DFT results

rutile SnO2 (space group P42/mnm) (+0.75% shear strain between [110] and [001]) was studied in HSE06 (remark: doubtful: two programs disagree under PBEsol), where its calculated direct band gap equals 2.901 eV. Measurements on SnO2 (P42/mnm) find a band gap of 3.7 eV (n-type).
Within revTPSS, Sr4Zr4O11 (space group Amm2) is found to have a calculated direct band gap of 0.399 eV.
Within MS-PBEl, BiCa2O6Sc (space group Fm-3m, No. 225) is found to have a calculated direct band gap of 2.528 eV.
C4H10N2O4 (space group P2_12_12_1, No. 19) was studied in HSE06+D3(BJ), where its calculated direct band gap equals 6.713 eV. Experimentally, it has an optical gap of 5.1 eV (single crystal, UV-vis absorbance and diffuse reflectance edge).